Crystal  Space group  experiment  Method  Result
B2 cesium bromide  -  electronic permittivity = 2.8 (CsCl type, infrared reflectivity oscillator fit)  HSE06+D3  electronic dielectric constant 2.96
Heusler MnCo2Ge  -  ordered moment = 0.93 μB (for Co, XMCD), ordered moment = 3.61 μB (for Mn, spin moment, neutron scattering)  B3LYP  Co spin moment 1.06 μ_B; Mn spin moment 3.49 μ_B
L12 Rh3Ta  -  volume = 14.38 Å³/atom (diffraction)  r²SCAN-L  average volume per atom 14.7 Å³/atom
Zn2Mo3O8  P63mc  -  B3LYP  ΔEf -1.98 eV per atom
Co2Na7O6  C2/c  -  vdW-DF-cx  lattice parameter along the a axis 14.834 angstrom; unit cell dimension b 5.753 angstrom; lattice parameter c 10.508 angstrom; β 105.47 degrees
La5Ge3  P63/mcm  -  PBE  La spin moment 0.00 μ_B
BaV2O5(SeO3)  Pnma  a = 13.929, b = 5.379, c = 8.985 Å (296 K, diffraction, on the paper's own axes)  LDA  lattice parameter along the a axis 13.581 angstrom; unit cell dimension b 5.303 angstrom; lattice parameter c 8.723 angstrom
Ni2Si  Pnma  bulk modulus = 147 GPa (orthorhombic Pbnm, x-ray diffraction)  LAK  bulk modulus K 188 GPa
HfB2O5  P21/c  -  r2SCAN  cohesive energy 7.14 eV per atom
chalcopyrite zinc tin phosphide  I-42d  static permittivity = 10 (chalcopyrite, 300 K)  r²SCAN+D4  static dielectric constant ε0 12.7
IrSi3  P63mc  volume = 13.57 Å³/atom (diffraction)  B3LYP  average volume per atom 16.4 Å³/atom
FeCaSi2O6  C2/c  -  rVV10  second-order elastic constant C33 239 GPa; second-order elastic constant C44 52.4 GPa; second-order elastic constant C66 65.2 GPa
rock-salt AgBr  Fm-3m  shear modulus = 8.89 GPa (rock salt, 298 K, Hill average of single-crystal constants, ultrasonic pulse), Young's modulus = 24.7 GPa, Poisson's ratio = 0.397 (NaCl type, polycrystal, Voigt average from single-crystal elastic constants), C11 = 56.3 GPa (cubic, single crystal, 298 K), C12 = 33 GPa (single crystal, 293 K, ultrasonic)  B3LYP  G_iso 8.12 GPa; E_iso 22.5 GPa; orientation-averaged Poisson's ratio 0.387; second-order elastic constant C11 41.7 GPa; second-order elastic constant C12 28.8 GPa; second-order elastic constant C13 28.8 GPa
AuLa  Pnma  -  rVV10  average volume per atom 28.5 Å³/atom
B1 lithium fluoride  -  electronic permittivity = 1.9 (from n squared)  r²SCAN0  electronic dielectric constant 1.94
B1 titanium monocarbide  -  bulk modulus = 242.2 GPa (rock-salt)  PET-OMAD, Reuss's bound at 300 K, on a structure that the potential relaxed and DFT didn't  bulk modulus K 246 GPa
barium azide  P21/m  a = 5.448, b = 4.399, c = 9.613 Å (single crystal, single-crystal X-ray diffraction, on the paper's own axes)  PBE0  lattice parameter along the a axis 5.474 angstrom; unit cell dimension b 4.399 angstrom; lattice parameter c 9.696 angstrom; β 99.13 degrees
Sn2BaS5  Pccn  a = 6.674, b = 10.607, c = 11.394 Å (293 K, diffraction, on the paper's own axes)  MS2  lattice parameter along the a axis 6.712 angstrom; unit cell dimension b 10.801 angstrom; lattice parameter c 11.505 angstrom
hercynite (iron(II) aluminate)  -  -  LAK  calculated Eg^dir 0.97 eV
manganese metagermanate  Pbca  -  r²SCAN+rVV10  cohesive energy 5.14 eV per atom
BaV2O6·H2O  P212121  -  rVV10, Reuss's bound, as under hydrostatic pressure  bulk modulus K 33 GPa
Nb2Rb3AsSe11  Cc  -  MS2  lattice parameter along the a axis 15.133 angstrom; unit cell dimension b 13.594 angstrom; lattice parameter c 10.086 angstrom; β 98.78 degrees
TiBaSi3O9  P-6c2  -  rVV10  ΔEf -3.08 eV per atom
potassium tetrahydroborate  P42/nmc  -  HSE06  calculated energy gap 7.41 eV